DFT results

We ran r²SCAN+rVV10 on K2SrCdSb2 (space group Pmc21) and found that its atomic volume is 33 Å3/atom.
When LiTi2Co2Rh4InSn2 (space group I4/mmm) is calculated with DFT (PBEsol), the B_0 is 169 GPa.
When defect chalcopyrite Ga2ZnSe4 is calculated with derived from AFQMC on cohesion (with the RPA's size correction), the correlation energy contribution to cohesion is 1.39 eV atom⁻¹.
When Sr5Ti5O13 (space group P-1) is calculated with r²SCAN+U, the modulus of rigidity (G) is 72 GPa and the E-modulus is 184 GPa.
When the (211) NiSr2O4 surface (space group Fd-3m, cubic) is calculated with r2SCAN meta-GGA (remark: perhaps lowered by a distortion), the surface energy γ is 0.5 J/m².
When MoInO (space group P-3, trigonal) is calculated with r2SCAN meta-GGA, the magnetization M is 0.0 Bohr magnetons per atom.
When ScMg2N2H (space group R3m, rhombohedral) is calculated with r2SCAN meta-GGA, the ΔH_f is -1.2 eV atom⁻¹.
Experimentally, B2O3 (P3121) has a volume of 9.05 Å³/atom (diffraction). We ran r²SCAN+rVV10 on B2O3 (space group R3, rhombohedral) and found that its atomic volume is 17 Å3/atom.
We ran r²SCAN+DMFT at 600 K, paramagnetic on VSiO3 (space group C2/c, monoclinic) and found that its largest instantaneous local magnetic moment along one axis from DMFT is 3.01 μB, its largest long-lived local moment along one axis in paramagnetic DMFT is 2.95 μB and its paramagnetic DFT+DMFT gap is 3.3 eV.
We ran r²SCAN linear response, Monte Carlo on OsBiO4 (space group C2/c, monoclinic) and found that its T_N (linear response) is 410 K.
When Ru6Fe2TaTi3Ge4 (space group R-3m, rhombohedral) is calculated with r2SCAN meta-GGA, the magnetization M is 0.0 Bohr magnetons per atom.
When Be3Pd2Fe (space group P4/mmm, tetragonal) is calculated with DFT (PBEsol) (remark: the magnetic order is undecided), the maximum local magnetic moment is 1.19 μB, the magnetization is 0.00 T, the absolute value of the spin polarization at E_F is 0.00 % and the magnetic energy difference ΔE = E_other − E_FM (lowest-energy other order) is -2 meV per magnetic atom.
When Bi2Pb2Pd5CoSe4 (space group P2/m, monoclinic) is calculated with r2SCAN meta-GGA, the ΔH_f is -0.3 eV atom⁻¹.
When Li2Zn6FeAlO14C2 (space group Pc, monoclinic) is calculated with r²SCAN+U, the magnetization M is 0.0 Bohr magnetons per atom.
When VY2Te5 (space group C2, monoclinic) is calculated with r²SCAN+rVV10, the ρ is 5.74 g/cm³, the formation energy ΔE_cp relative to the most competing phases is 44 meV atom⁻¹ and the cohesive energy per atom is 4.48 eV atom⁻¹.
When AlFe4GeSi4 (space group Pmma, orthorhombic) (non-spin-polarized) is calculated with r2SCAN meta-GGA, the atomic volume is 12 Å3/atom.